Computed values

Formula & Space group & Method & Volume [Å³ per atom] & measured \\
\hline
Cu2ZnGeSe4 & Pmn21 & rVV10 & 23.1 & Cu2ZnGeSe4 (I-42m): volume = 21.73 Å³/atom (diffraction) \\